Computed values

Compound, Symmetry, System, Method, Remark, Result, expt.
BaBiO3, Pm-3m, at 8 GPa, LAK, -, average volume per atom 16.2 A^3/atom, BaBiO3 (C2/m) at ambient pressure: volume = 16.35 Å³/atom (diffraction)
Pt₃Ni₂CuAl₆, "Cmmm, #65", "-2.25% biaxial strain in the (001) plane, other dimensions held", AM05, -, density of states within about 0.4 eV of the Fermi energy 0.347 states/eV per atom, -
CoPt₂Pd, "P4/mmm, #123", -, GGA-PBEsol, without LO-TO splitting, highest phonon wavenumber at q = 0 (without LO–TO splitting) 256 cm^-1, -
Pb₇S₃Se₃Te, "R3m, #160", +1% biaxial strain in the (0001) plane, r²SCAN, -, a 4.386 Å; cell length c 73.64 Å; ρ_calc 7.760 g/cc; mean NN distance 3.059 Å; distance from tellurium to the closest atom in its first coordination shell 3.228 Å; d_max from Te to its first coordination shell 3.228 Å, -
Pt (platinum), "R3̄m, #166", -, WC, -, density of states within about 0.2 eV of the Fermi energy 1.826 states/eV per atom; average band velocity magnitude at E_F 3.580 10⁵ m/s, -
Zr₂WTi₂C₅, "R3m, #160", R3m order with 12% unlike pairs, EV93, -, density of states within about 0.4 eV of the Fermi energy 0.229 states/eV per atom, -
AlGa2N3, P-3m1, -, PET-OMat-S (machine-learned potential), doubtful: it includes the strain energy of another functional's geometry, E_form -0.39 eV per atom, -
Co₄Ge, "C2/c, #15", no spin, r²SCAN, -, density of states within about 0.2 eV of the Fermi energy 1.993 states/eV per atom; ΔE vs. the FM-initialized calculation 354.7 meV per Co atom, -
K2BaCd2S4, C2/m, -, r²SCAN, -, E_form -1.35 eV per atom, -
Ba₂TlSbO₆, "Fm3̄m, #225", -4.5% biaxial strain in the (001) plane, HSE, -, calculated E_gap 1.62 eV, -
ordered Cs₀.₅Rb₁.₅PBr₅, "Pmm2, #25", -, HSE, -, d_max from Rb to its first coordination shell 3.992 Å, -
Sc₂Au₂In₃, "C2/m, #12", -, PET-MAD-S 1.6 (machine-learned potential), -, E_form -0.54 eV per atom, -
LaCoIr, Imma, at 5 GPa, DFT-LDA, -, calculated E_gap 0.00 eV, -
YAgCuIn, "F4̄3m, #216", -, WC, -, E_form -0.35 eV per atom, -
BiSbTe, Pnma, -, r²SCAN, -, E_form -0.08 eV per atom, -
alpha-Bi2SeO5, Aem2, +3% biaxial strain in the (010) plane, PET-OMat-S+D3(BJ) (machine-learned potential), -, "strain energy per atom 8.118 meV per atom; average in-plane normal stress (+ tensile, − compressive) 2.553 GPa", -